rhombohedral NiB₄ (R-3m, No. 166), (0001) biaxial strain, ε = +2%
functional: r2SCAN
remark: without LO-TO splitting
highest Γ-point phonon frequency: 954 1/cm

tetragonal BSi₂As (I-42d, No. 122)
functional: PET-OMAD-S (machine-learned potential)
remark: without LO-TO splitting
highest Γ-point phonon frequency: 753 1/cm

InGaAl2Sb4 (I-4)
functional: r2SCAN
D_calc: 4.917 g cm⁻³
average distance from each atom to its closest neighbor: 2.690 angstrom
lattice parameter along the a axis: 6.257 angstrom
lattice constant c: 12.52 angstrom
average Sb-site bond length (4 nearest neighbors): 2.711 angstrom

trigonal LaMgNi₂Ga₂ (P-3m1, No. 164), external pressure of 6 GPa
functional: BLYP
N(E) within ~0.2 eV of EF: 0.624 states/eV per atom

D022 VAl₃
functional: HISS
wavenumber of the lowest-lying optical phonon at the Brillouin zone centre (negative if imaginary): 235.3 1/cm

tetragonal CsRbCaBr₄ (I4mm, No. 107)
functional: PET-MAD-S 1.6 (machine-learned potential)
wavenumber of the lowest-lying optical phonon at the Brillouin zone centre (negative if imaginary): 14.27 1/cm

tetragonal ordered Au₂AgZn₀.₅Cd₀.₅ (I4/mmm, No. 139), +3% strain along the [110] axis, no transverse cell relaxation
functional: PET-MAD-S 1.6 (machine-learned potential)
remark: without LO-TO splitting
highest Γ-point phonon frequency: 145 1/cm

rhombohedral CsK₂BiF₆ (R3, No. 146)
functional: CAM-B3LYP
calculated lowest direct bandgap: 9.215 eV

CsMg4Sb3 (P4/mmm)
functional: r2SCAN
electron effective mass: 0.36 m0

monoclinic YGaSi₂O₇ (C2, No. 5)
functional: r2SCAN
transverse sound velocity vt of the polycrystalline aggregate: 4.043 km/s
θD from the mean sound velocity: 598.6 K

rhombohedral Zr₂C (R-3m, No. 166)
functional: mBEEF
volume: 17.2 Å3/atom

tetragonal TiAu₄ (I4/m, No. 87)
functional: r2SCAN
volume: 17.0 Å3/atom

PrHI2 (P63/mmc)
functional: rVV10
net spin moment: 0.50 μB/atom

cubic Hf₃Zn (Pm-3m, No. 221)
functional: PET-OMat-S (machine-learned potential)
bulk modulus B: 105 GPa

tetragonal Rh₃PtAl₄ (P4/mmm, No. 123)
functional: WC
ΔEf: -1.02 eV atom⁻¹

tetragonal SrAl₂S₄ (I422, No. 97), with the lattice vectors of BaAl₂S₄
functional: DD-r2SCANH
calculated lowest direct bandgap: 5.740 eV

Ti6InSn (P-6m2)
functional: HSE06
volume: 17.7 Å3/atom

trigonal ordered Mg₀.₅Hg₀.₂₅Zn₀.₂₅S (P3m1, No. 156)
functional: GLLB-SC
direction-averaged hole mass mh (harmonic mean): 0.536 m0

tetragonal KCuF₂ (I-42d, No. 122)
functional: PBEsol
wavenumber of the lowest-lying optical phonon at the Brillouin zone centre (negative if imaginary): -209.7 1/cm

tetragonal ordered In₀.₂Ga₀.₈As (I-4m2, No. 119), with the lattice vectors of InGa₄P₅
functional: evGW@r2SCAN
calculated bandgap: 1.77 eV
experiment: In0.2Ga0.8As (alloy, F-43m): band gap = 1.13 eV (film, 300 K, direct, epitaxial single crystal on (100) GaAs, n = 1e17 to 1e18 cm-3, electroreflectance)

rhombohedral Sc₆GaN₇ (R-3, No. 148)
functional: PBEsol
direction-averaged hole mass mh (harmonic mean): 0.388 m0
Hill shear modulus: 146.8 GPa
E_Hill: 357.8 GPa
elastic modulus C11: 418.1 GPa
elastic modulus C12: 114.8 GPa

B2 MnPd, (001) biaxial strain, ε = +1.2%
functional: r2SCAN
remark: not the ground state
volume: 14.9 Å3/atom
experiment: unstrained MnPd (Pm-3m): volume = 15.63 Å³/atom (diffraction)

In3GaAl2As6 (P3m1)
functional: MACE-MPA-0 (machine-learned potential)
Hill shear modulus: 23.95 GPa
E_Hill: 63.14 GPa
elastic modulus C11: 97.52 GPa
elastic modulus C12: 41.03 GPa
elastic modulus C13: 33.57 GPa
elastic modulus C33: 109.0 GPa

hexagonal ScInS₂ (P6₃/mmc, No. 194)
functional: r2SCAN
wavenumber of the lowest-lying optical phonon at the Brillouin zone centre (negative if imaginary): 30.64 1/cm

orthorhombic LiHSe (Amm2, No. 38)
functional: PET-OMat-S (machine-learned potential)
remark: doubtful: it includes the strain energy of another functional's geometry
ΔEf: -0.56 eV atom⁻¹

rhombohedral Ta₂PtAg₃ (R-3m, No. 166)
functional: r2SCAN
wavenumber of the lowest-lying optical phonon at the Brillouin zone centre (negative if imaginary): -55.20 1/cm

trigonal NiSe₂ (P-3m1, No. 164)
functional: rVV10
wavenumber of the lowest-lying optical phonon at the Brillouin zone centre (negative if imaginary): 114.8 1/cm

tetragonal BaTeSe₂ (P4mm, No. 99)
functional: r2SCAN
volume: 31.9 Å3/atom

cubic Hf₄N (Pm-3m, No. 221), uniaxially strained by -0.75% along [001]
functional: PET-OMat-S (machine-learned potential)
wavenumber of the lowest-lying optical phonon at the Brillouin zone centre (negative if imaginary): 105.2 1/cm

monoclinic ZrS₃ (P2₁/m, No. 11), +3% strain along the [010] axis, no transverse cell relaxation
functional: rVV10
wavenumber of the lowest-lying optical phonon at the Brillouin zone centre (negative if imaginary): 73.02 1/cm

ScCo2Al (Fm-3m)
functional: r2SCAN
N(E) within ~0.2 eV of EF: 0.137 states/eV per atom

trigonal ordered TaSe₀.₇₅S₁.₂₅ (P3m1, No. 156)
functional: LDA
calculated bandgap: 0.00 eV